Computed values

With PBEsol+SOC, we obtain for CsEuTe2 (P63/mmc) (+1.2% uniaxial strain along [0001]) a magnetic moment of 1.55 μB per atom.
With SevenNet-0 (machine-learned potential), we obtain for Al7P5Sb2 (R3m, No. 160) a C44 of 22.80 GPa, a ν (Hill average) of 0.329, a calculated Vickers hardness (empirical relation) of 4.188 GPa, a vL (polycrystal) of 5.974 km/s, a transverse sound velocity vt of the polycrystalline aggregate of 3.019 km/s and a Debye temperature from elastic wave velocities of 354.9 K.
Calculations on Hf2CrRh (P4/mmm, No. 123) with PET-OMat-S (machine-learned potential) yield a C44 of 66.07 GPa, a ν (Hill average) of 0.323, a vL (polycrystal) of 4.352 km/s, a transverse sound velocity vt of the polycrystalline aggregate of 2.226 km/s and a Debye temperature from elastic wave velocities of 289.0 K.
Calculations on Hf3AlN2 (Immm, No. 71) with HSE06 (remark: doubtful: it includes the strain energy of another functional's geometry) yield a ΔEf of -0.93 eV/atom.
With HSE06, we obtain for AgCuCoSn (Pmmm, No. 47) ([010], [100] shear strain component = +1.5%) a N(E) within ~0.2 eV of EF of 0.350 states/eV per atom, a Fermi velocity averaged over the Fermi surface of 5.994 10⁵ m/s, a strain energy of 0.993 meV atom⁻¹ and a shear stress τ of 1.431 GPa.
Calculations on La3TaS7 (Cmcm, No. 63) with N12-SX yield a calculated lowest direct band-gap energy E_dir of 2.196 eV.
With PBEsol, we obtain for WPt2Co (Cmcm) a magnetic moment of 0.10 μB per atom.
With PBEsol, we obtain for rhombohedral double perovskite Ba2BiSbO6 a mean atomic volume of 15.6 Å3/atom. Measurements on it find a volume of 15.66 Å³/atom (diffraction).
With GLLB-SC, we obtain for Mg2MoO5 (Cmcm, No. 63) (at 15 GPa) an electron effective mass of 1.53 mₑ.
Calculations on MgHg5S2Te4 (P3m1, No. 156) (under biaxial strain of +1.2% in the (0001) plane) with r2SCAN yield a strain energy of 2.097 meV atom⁻¹ and an average of the two in-plane principal stresses (tension taken as positive) of 0.881 GPa.
Calculations on ordered Cd0.5Zn0.5S0.25Se0.75 (R3m, No. 160) with Stillinger-Weber (force field) yield a bulk modulus B of 65 GPa.
With SG4, we obtain for Sc2GeO5 (C2/c, No. 15) an electron effective mass of 0.87 mₑ.